In experiments on Ga2O3 (corundum, R-3c), the highest zone-centre phonon is 686.7 cm⁻¹ (film, Raman scattering). When corundum-type Ga2O3 (+2% equibiaxial strain in (0001)) is calculated with GFN1-xTB (tight binding) (remark: without LO-TO splitting), the top zone-centre optical mode is 520 cm⁻¹. When IrCu3 [R-3m] is calculated with SevenNet-0 (machine-learned potential) (remark: without LO-TO splitting), the top zone-centre optical mode is 203 cm⁻¹. We ran SevenNet-0 (machine-learned potential) on BaLaAlO4 [I4mm] (at the lattice parameters of SrLaAlO4) (remark: without LO-TO splitting) and found that its top zone-centre optical mode is 622 cm⁻¹. We ran DFT (PBEsol) on a 2D form of PbHgSe2 (remark: without LO-TO splitting) and found that its top zone-centre optical mode is 168 cm⁻¹.